When IrPt [C2/m, #12] (at a pressure of 2 GPa) is calculated with GGA-PBE, the lattice constant a is 9.142 Å, the lattice constant b is 2.776 Å, the lattice constant c is 4.788 Å, the density is 21.50 g/cm³, the mean distance to the nearest neighbour is 2.703 Å and the shortest distance from Pt to its first shell of neighbours is 2.722 Å. We ran GGA-PBEsol on Al2Ga2P3As [Pm, #6] and found that its hole mass (harmonic mean over directions) is 0.297 m_e. When ZrSi3 [I4/mmm] is calculated with LDA (remark: doubtful), the mean Fermi velocity is 5.428 10⁵ m/s. We ran LDA on WSnO4 [Pnna] and found that its volume is 13.1 Å³ per atom. Experiment gives it a volume of 13.65 Å³/atom (diffraction). We ran r²SCAN on SrCaTi2O6 [Cmmm, #65] (lattice fixed to that of SrCaZr2O6) and found that its mean distance to the nearest neighbour is 2.185 Å and its mean distance from the Ti site to its 6 nearest neighbours is 2.047 Å. When a 2D sheet of gallium monoselenide (GaSe) is calculated with HSE06@PBE, the electron affinity is 3.45 eV. When Ge2BiSbSe5 [R3m] is calculated with rev-vdW-DF2 (remark: doubtful: the gap is so narrow that the bands may be crossed or inverted), the calculated band gap is 0.05 eV. We ran GGA-PBEsol on CdIn [Pmmn] (-1.5% biaxial strain in the (001) plane) and found that its volume is 22.8 Å³ per atom.